Simulation summary

When 15R-ZnS (R3m) is calculated with PBEsol, the volume is 19.2 Å^3/atom. Measurements on it find a volume of 19.85 Å³/atom (15-layer polytype, diffraction).

We ran r2SCAN on ZrTiGe2O8 (C222) and found that its formation energy from the elements is -2.57 eV/atom.

When cubic tungsten (Pm-3n) ((001) biaxial strain, ε = +1.5%) is calculated with HSE06 (remark: without LO-TO splitting), the highest-frequency Γ mode without LO–TO splitting is 249 1/cm.

We ran HSE06 on cubic YPd4Ag (F-43m) and found that its theoretical band gap is 0.00 eV.

We ran r2SCAN on orthorhombic Mg2HgZnTe4 (Pmm2) ((100) biaxial strain, ε = +1.6%) (remark: doubtful) and found that its static dielectric constant κ is 11.4.

We ran HSE06 on Ba2AuP (R-3m) and found that its formation energy from the elements is -0.96 eV/atom.

We ran r2SCAN on orthorhombic Nb2Mo3 (Fmmm) and found that its density of states within about 0.4 eV of the Fermi energy is 0.539 states/eV per atom and its frequency of the highest optical mode at Γ in the computed cell is 257.0 1/cm.

When monoclinic Rb2PdHg2Cl8 (C2/m) (+2.25% shear deformation between [010] and [001]) is calculated with PET-MAD-S 1.6 (machine-learned potential), the strain energy Es is 0.189 meV per atom and the shearing stress is 0.091 GPa.

We ran HSE06 on tetragonal BaMnGa2Ge (P4/mmm) and found that its bulk modulus B0 is 84 GPa.

We ran BEEF-vdW on tetragonal Cu2HgSnS4 (I-42m) ((001) biaxial strain, ε = +1.5%) and found that its lowest zone-center optical phonon frequency (negative if imaginary) is 41.72 1/cm.

We ran PBEsol on trigonal CaCoPtO6 (P312) (remark: doubtful: two programs disagree under PBEsol) and found that its largest atomic spin magnetic moment is 1.000 μ_B.

When ScSnTe (P4/nmm) is calculated with HSE06, the formation energy from the elements is -0.88 eV/atom.

We ran r2SCAN on trigonal MgCd2SSe2 (P3m1) (remark: without LO-TO splitting) and found that its highest-frequency Γ mode without LO–TO splitting is 280 1/cm.

We ran HSE12 on HfSnSe4 (P-3m1) (2 + 2 superlattice) and found that its theoretical band gap is 1.41 eV.

When trigonal AgTlGeCl6 (P312) is calculated with r²SCAN+SOC, the hole effective mass (harmonic mean over directions) is 1.710 mₑ.

We ran SG4 on monoclinic Ca2LaNbO6 (C2/m) and found that its hole effective mass (harmonic mean over directions) is 2.201 mₑ.